* orthorhombic iron tetraboride: PBEsol volume 7.0 Å³/atom; vs measured: volume 7.28 Å³/atom (diffraction)
* B2 Ru3 Y1 (space group P6/mmm, #191), neutral missing Y atom, 36-atom host supercell, chemical potentials taken from the elemental phases: r2SCAN (remark: doubtful: it includes the strain energy of another functional's geometry) defect formation energy 4.15 eV
* zinc-blende ZnSe (space group F-43m, #216): PBEsol lattice constant a 5.639 Å, density 5.348 g/cm³, mean distance to the nearest neighbour 2.442 Å, mean distance from Se to its 4 nearest neighbours 2.442 Å; vs measured: a = 5.667 Å (zinc blende, 300 K), density 5.266 g/cm³ (cubic, 300 K)
* Co2 Mn1 Si1, thin film exposing the (110) face, about 8 Å thick, with nickel in place of the outermost cobalt: PBEsol mean distance to the nearest neighbour 2.370 Å, height between the outermost atoms 6.226 Å, distance from a replaced site to the nearest atom of the rest of the film 2.336 Å
* TeSe5 (space group P1), neutral Se vacancy (site 5 of 5), 30-atom cell: PBEsol mean outward shift of the defect site's first shell of neighbours -0.166 Å, largest shift of a host atom 0.230 Å
* Hf1 O8 Zr3 (space group I-42m, #121), neutral Hf-on-Zr antisite (site 2 of 2), cell size N<sub>atoms</sub> = 24: PBEsol mean outward shift of the defect site's first shell of neighbours -0.016 Å, largest shift of a host atom 0.017 Å
* MnBiSbTe4 (space group R3m): PBE net moment 0.71 μB/atom
* trigonal tellurium (space group P3<sub>1</sub>21, #152): PBEsol lattice constant a 4.303 Å, lattice constant c 5.950 Å; vs measured: a = 4.457, c = 5.927 Å (A8 (Se type), hexagonal, 298 K)
* Ge4S7Se (space group R3m), neutral Ge vacancy (next to 6 S), 24-atom cell, from the pure elements: r2SCAN (remark: doubtful: it includes the strain energy of another functional's geometry) defect formation energy 4.77 eV
* ThCr2Si2-type LaPd<sub>2</sub>As<sub>2</sub>, (100)-oriented surface, film thickness 8.7 Å: WC work function 3.85 eV
* Se1 Te8 (space group C2, #5), (100)-oriented surface, film thickness 3.7 Å: LDA electron affinity 4.18 eV
* Sb4 Se1 Te5 (space group C2/m, #12): HSE06@PBE calculated band gap 0.00 eV
* Pd1 Se3 Ta2 Te3, freestanding sheet: MACE-MPA-0 (machine-learned potential) energy of formation -0.54 eV/atom
* hexagonal-diamond germanium (space group P6<sub>3</sub>/mmc, #194), (10-10)-oriented surface, H-passivated thin film, t = 10.4 Å: PBEsol surface energy relative to the bulk and H2 molecules 0.331 J/m²
* In1 O3 Sc1 (space group R-3, #148): r2SCAN calculated smallest direct gap 4.052 eV
* Mo2 S1 Se3 (space group P2<sub>1</sub>/m, #11), freestanding sheet, 2L: PBE+D3(BJ) hole mass (harmonic mean over directions) 1.341 m_e
* Ge1 Sb1 Zr1 (space group P4/nmm, #129), (100)-oriented surface, film thickness 3.8 Å: PBEsol surface energy 1.36 J/m2
* SnSiO4 (space group C2221): PBEsol (remark: without LO-TO splitting) top optical phonon 1036 cm-1
* Al12 As1 P9 Sb2 (space group Cm, #8): SevenNet-0 (machine-learned potential) volume 22.2 Å³/atom
* Ge4 Si1 Sn3 (space group P-43m, #215): GFN1-xTB (tight binding) volume 26.7 Å³/atom
* C38-type manganese aluminum germanide, Co atom occupying a Mn lattice site, Co doping level: 12.5%: PBEsol density of states within about 0.4 eV of the Fermi level 0.524 states/eV per atom, spin polarisation near the Fermi level -34.42 %, net spin moment of the cell 11.22 μB, largest spin moment on one atom 1.857 μB
* NaGa4 (space group I4/mmm), (100) surface, 4.2 Å film: PBEsol surface energy 0.66 J/m2
* C54 TiSi2 (space group Fddd), (001) surface, 6.4 Å film: PBEsol density of states within about 0.2 eV of the Fermi level 0.879 states/eV per atom
* tetradymite-type Sb<sub>2</sub>SeTe<sub>2</sub>, neutral missing Se atom, referenced to the elemental phases, 35 atoms per supercell, biaxial ε<sub>∥</sub> = +2% in (0001): PBE+D3 (remark: doubtful: it includes the strain energy of another functional's geometry) defect formation energy 1.92 eV